{"compound": "(110)-oriented CaRhN surface", "space_group": "P4/mmm", "system": "5.0 Å thick film", "method": "DFT (PBEsol)", "calculated band-gap energy [eV]": 0.0}
{"compound": "SrLaPd2As2", "space_group": "Imm2", "method": "HSE06 hybrid DFT", "calculated band-gap energy [eV]": 0.0}
{"compound": "NiPd2Tl", "space_group": "P4/mmm", "method": "SOGGA", "calculated band-gap energy [eV]": 0.0}
{"compound": "(010)-oriented RbKC2 surface", "space_group": "Pnma", "system": "8.6 Å thick film", "method": "HSE06 hybrid DFT", "calculated band-gap energy [eV]": 3.6}
{"compound": "InGa3PAs3", "space_group": "P1", "method": "HSEsol", "calculated band-gap energy [eV]": 0.9}
{"compound": "ZrS (zirconium monosulfide)", "space_group": "P4/nmm", "method": "DFT-LDA", "calculated band-gap energy [eV]": 0.0, "expt.": "ZrS (NaCl type, Fm-3m): band gap = 0 eV (a metal, no gap)"}
{"compound": "(0001)-oriented Rh2Al3 surface", "space_group": "P-3m1", "system": "10.2 Å thick film", "method": "HISS", "calculated band-gap energy [eV]": 0.0}
{"compound": "(010)-oriented Si3CSn2 surface", "space_group": "Cm", "system": "3.8 Å thick film", "method": "MS1", "calculated band-gap energy [eV]": 0.9}
{"compound": "(100)-oriented ZrCu2Si2 surface", "space_group": "I4/mmm", "system": "9.3 Å thick film", "method": "HSE06 hybrid DFT", "calculated band-gap energy [eV]": 0.0}
{"compound": "TaNb2Co9", "space_group": "R-3m", "method": "DFT (PBEsol)", "calculated band-gap energy [eV]": 0.0}
{"compound": "SnGe2Si5", "space_group": "I-42m", "method": "optB88-vdW", "calculated band-gap energy [eV]": 0.5}
{"compound": "ThBrCl", "space_group": "P21/m", "system": "sheet, 1 layer", "method": "r2SCAN+SOC", "calculated band-gap energy [eV]": 0.0}
{"compound": "Zr2NiGe2", "space_group": "C2/m", "system": "(010) surface, 7.9 Å film", "method": "SG4", "calculated band-gap energy [eV]": 0.0}
{"compound": "Zr5NbC6", "space_group": "C2/m", "system": "(010) surface, 14.7 Å film", "method": "optPBE-vdW", "calculated band-gap energy [eV]": 0.0}
{"compound": "Cd4HgTe5", "space_group": "I-4m2", "method": "HSE06 hybrid DFT", "calculated band-gap energy [eV]": 1.1, "expt.": "Cd4HgTe5 (alloy, F-43m): band gap = 1.05 eV (300 K, optical transmission)"}
{"compound": "PbBi2S4", "space_group": "R-3m", "method": "r2SCAN+rVV10", "calculated band-gap energy [eV]": 1.1}
{"compound": "Ag4Cu", "system": "(001) film, about 11 Å thick ({103} on the underlying tetragonal axes), with Pd for the outermost Ag", "method": "HSE06 hybrid DFT", "calculated band-gap energy [eV]": 0.0}
{"compound": "Zr2W2C3", "space_group": "R-3m", "method": "HSE12s", "calculated band-gap energy [eV]": 0.0}
{"compound": "(100)-oriented ScMo5 surface", "space_group": "C2/m", "system": "4.8 Å thick film", "method": "r2SCAN meta-GGA", "calculated band-gap energy [eV]": 0.0}
{"compound": "Ca2Pd5PtAl4", "space_group": "Cmmm", "method": "HSEsol", "calculated band-gap energy [eV]": 0.0}
{"compound": "(100)-oriented CaZrP surface", "space_group": "P4/nmm", "system": "10.2 Å thick film", "method": "HSE06 hybrid DFT", "calculated band-gap energy [eV]": 0.0}
{"compound": "RuCuAl4", "system": "(100)-oriented film, around 12 Å in thickness", "method": "HSE06 hybrid DFT", "calculated band-gap energy [eV]": 0.0}
{"compound": "(010)-oriented Fe4Co surface", "space_group": "Fmmm", "system": "5.9 Å thick film", "method": "optB88-vdW", "calculated band-gap energy [eV]": 0.0}
{"compound": "Fe4Pt4Pd2MnNi5", "space_group": "P2/m", "method": "HSE06 hybrid DFT", "calculated band-gap energy [eV]": 0.0}